CaZnSi₂O₆ clinopyroxene | PET-OMat-S (machine-learned potential) | volume per atom: 11.6 Å³/atom [observed: volume = 11.18 Å³/atom (diffraction)]
rhombohedral Bi1 Ge1 Sb1 Te4 [R3m] | PET-OMat-S (machine-learned potential) (remark: doubtful: it includes the strain energy of another functional's geometry) | ΔEf: -0.14 eV atom⁻¹
hexagonal niobium(IV) selenide [P6₃/mmc] | RPBE | average DOS within approximately ±0.2 eV of the Fermi level: 0.901 states/eV per atom
rhombohedral tetratantalum hafnium pentacarbide [R3̄m], niobium at the hafnium position, 1/4 substitution | r2SCAN+D3(BJ) (remark: doubtful: it includes the strain energy of another functional's geometry) | substitution energy E_sub: 1.07 eV
rhombohedral Al1 Ga1 O3 [R3], neutral gallium-site vacancy (6-fold site), 40-atom supercell, elemental reference states | PBE+D3 (remark: doubtful: it includes the strain energy of another functional's geometry) | energy of formation: 9.62 eV
orthorhombic Cl1 Cs1 I5 Rb1 Sn1 [Imm2] | MACE-MPA-0 (machine-learned potential) (remark: doubtful: the cell and its end members may not have kept one structure) | alloy formation enthalpy from the I4mm parent compounds Cs₂SnClI₅ and Rb₂SnClI₅: 0.207 meV atom⁻¹
hexagonal C1 Nb1 P1 Ta1 [P6̄m2], (112̄0) surface plane, d_slab = 4.0 Å | PBEsol (remark: doubtful: the cells may differ in a second way, such as a distortion that only some of them made, so their differences needn't come from the stated change) | average DOS within approximately ±0.2 eV of the Fermi level: 0.599 states/eV per atom
cubic In4 N3 P1 [P4̄3m], neutral nitrogen-site vacancy, supercell size: 32 atoms | PBE | mean radial displacement of the defect's first coordination shell (positive outward): 0.057 Å | displacement d_max of the most displaced host atom: 0.320 Å
orthorhombic Ti1 W4 [Fmmm], (010) surface plane, d_slab = 4.5 Å | PBEsol | average distance from each atom to its closest neighbor: 2.593 Å | distance between the top and bottom atomic planes of the slab: 2.256 Å | shortest nearest-neighbor distance: 2.535 Å
monoclinic Hf3 S5 Se3 Zr1 [Pm], neutral selenium-site vacancy (site 3 of 3), 36-atom supercell, elemental reference states | LDA (remark: doubtful: it includes the strain energy of another functional's geometry) | energy of formation: 3.20 eV
rhombohedral Ge1 Mg1 O6 Sn1 Zn1 [R3] | PBE (remark: doubtful: it includes the strain energy of another functional's geometry) | ΔEf: -1.79 eV atom⁻¹
Ge3 Mg2 O8, slab model of the (100) surface, approximately 10 Å thick, indexed in the unit cell of the ordered structure | PBEsol | lattice parameter a: 4.896 Å | length of lattice vector b: 5.714 Å | average distance from each atom to its closest neighbor: 1.899 Å | z_max − z_min of the atomic positions: 7.825 Å